Simulation summary

At the N12-SX level, S_O (site 7 of 9) in alpha-W2La2O9 (1 in 18) shows a calculated widest gap near the Fermi level of 4.298 eV and a calculated gap between filled and empty levels of 4.298 eV.

In experiments on undoped CsCuBr3 (orthorhombic, face-sharing octahedral dimers, C2221), the band gap is 1.8 eV (powder, 300 K, diffuse reflectance UV-Vis). According to HISS, V_Cu⁰ (4-fold site) in cesium copper bromide (CsCuBr3) (I4/mmm) (30-atom cell) (remark: doubtful: the moment doesn't fit the electron count, so bands are partly filled on this k-mesh) has a calculated widest gap near the Fermi level of 2.331 eV, a calculated gap between filled and empty levels of 0.000 eV, a net spin moment of the cell of 3.5 μB and a largest spin moment on one atom of 0.507 μB.